Formula	Symmetry	Case	expt.	Functional	Result
PtTi2Ba4O10	Cmce	ε_[010] = +2%, uniaxial	PtTi2Ba4O10 (Cmce): a = 5.77, b = 13.33, c = 13.09 Å (on the paper's own axes)	PBEsol	cell length a 5.715 Å; cell parameter along the b axis 13.53 Å; cell parameter along the c axis 12.95 Å; density ρ 6.636 g/cm3; mean nearest-neighbour distance 2.115 Å; shortest center-to-vertex distance in the O coordination polyhedron 1.786 Å
ordered TaS0.75Se1.25	Pm	biaxially strained by +0.5% in the (001) plane	-	PBE+D3(BJ)	cell length a 5.881 Å; cell parameter along the b axis 3.393 Å; cell parameter along the c axis 12.50 Å; density ρ 8.092 g/cm3; mean nearest-neighbour distance 2.519 Å; shortest center-to-vertex distance in the S coordination polyhedron 2.455 Å
1T-NiTe2	P-3m1	-	a = 3.86, c = 5.27 Å (single crystal, single-crystal X-ray diffraction), density = 7.575 g/cm³ (hexagonal, 300 K)	PBE+D3(BJ)	cell length a 3.837 Å; cell parameter along the c axis 5.121 Å; density ρ 7.984 g/cm3; mean nearest-neighbour distance 2.575 Å; shortest center-to-vertex distance in the Te coordination polyhedron 2.575 Å; distance from tellurium to the furthest atom in its first coordination sphere 2.575 Å
dolomite (MgCaC2O6)	-	biaxially strained by -3.6% in the (0001) plane	unstrained MgCaC2O6 (dolomite, R-3): a = 4.808, c = 16.01 Å (hexagonal axes), density = 2.87 g/cm³	PBEsol	cell length a 4.645 Å; cell parameter along the c axis 16.54 Å; density ρ 2.973 g/cm3; mean nearest-neighbour distance 1.468 Å; shortest center-to-vertex distance in the Ca coordination polyhedron 2.326 Å; distance from calcium to the furthest atom in its first coordination sphere 2.326 Å
MnFePt6	P4/mmm	+3% biaxial strain in the (001) plane	-	PBE	cell length a 4.033 Å; cell parameter along the c axis 7.573 Å; density ρ 17.27 g/cm3; mean nearest-neighbour distance 2.757 Å; shortest center-to-vertex distance in the Pt coordination polyhedron 2.748 Å; distance from platinum to the furthest atom in its first coordination sphere 2.852 Å
ordered In0.5Ga0.5N	P3m1	-	-	PBEsol	cell length a 3.354 Å; cell parameter along the c axis 11.00 Å; density ρ 6.589 g/cm3; mean nearest-neighbour distance 2.010 Å
NiAgRbF5	Imma	-	-	PBE+U	cell length a 6.259 Å; cell parameter along the b axis 7.597 Å; cell parameter along the c axis 11.18 Å
Ni2ThGe2	I4/mmm	biaxially strained by -0.75% in the (001) plane	unstrained Ni2ThGe2 (I4/mmm): a = 4.161, c = 9.677 Å (X-ray powder diffraction)	r2SCAN	cell length a 4.132 Å; cell parameter along the c axis 9.740 Å; density ρ 9.878 g/cm3; mean nearest-neighbour distance 2.528 Å; shortest center-to-vertex distance in the Th coordination polyhedron 3.193 Å; distance from thorium to the furthest atom in its first coordination sphere 3.579 Å